With RPBE, we obtain for perovskite-type ScRh₃B (compare: mixture) a GGA-RPBE energy gap of 0.00 eV. Calculations on CrPd₇Si in P4/nmm with r²SCAN yield a ρ of 10.13 g/cm3, an E_hull (compound itself excluded from the hull) of 75 meV per atom, an E_coh per atom of 4.37 eV/atom and a density of states at the Fermi energy of 0.99 per eV per atom. With PBE, we obtain for NaLiSiF₆ in P-31c an atomic volume of 12 Å³/atom. With HSE06, we obtain for Cs₂La₃YCl₁₄ in Cmcm a theoretical energy gap of 5.4 eV. Calculations on CoMnS₂ in P6₃mc with r²SCAN yield a total magnetic moment per atom of 0.0 μB per atom. With r2SCAN+rVV10, we obtain for LiMoNS in Cm a ρ of 5.26 g/cm3 and an E_coh per atom of 4.82 eV/atom. With HSE06, we obtain for magnesium silicon nitride in Pmc2₁ a theoretical min. direct gap of 4.75 eV and a ρ of 3.17 g/cm3. Experimentally, MgSiN2 (Pna21) has a smallest direct gap of 6.35 eV (film, optical transmittance) and a density of 3140 kg/m³ (ceramic, 300 K). With r²SCAN, we obtain for TiNiP in P6₃/mmc (treated as non-magnetic) an atomic volume of 13 Å³/atom. Calculations on MgFe₃B₈O₁₆ in C2 with r2SCAN+U yield an atomic volume of 8 Å³/atom. With r²SCAN, we obtain for LiAgGa2S4 in I-4 an atomic volume of 21 Å³/atom. With r²SCAN, we obtain for Na₂HgS₂ in C2/m an atomic volume of 25 Å³/atom. With r2SCAN+rVV10, we obtain for K₄Ru₂TaNbO₁₂ in P4/mmm an atomic volume of 12 Å³/atom. With r2SCAN+U, we obtain for Li2MnO2F in C2/m a B_0 of 99 GPa. With r²SCAN, we obtain for CsSb2Se4 in P-1 a ρ of 4.98 g/cm3, an E_hull (compound itself excluded from the hull) of -15 meV per atom and an E_coh per atom of 2.88 eV/atom. Calculations on CaZr₃Se₆Cl₂ in R-3m with HSE06 yield a theoretical min. direct gap of 1.88 eV. Calculations on cobaltous sulfide in F-43m with r2SCAN+rVV10 yield a total magnetic moment per atom of 1.5 μB per atom.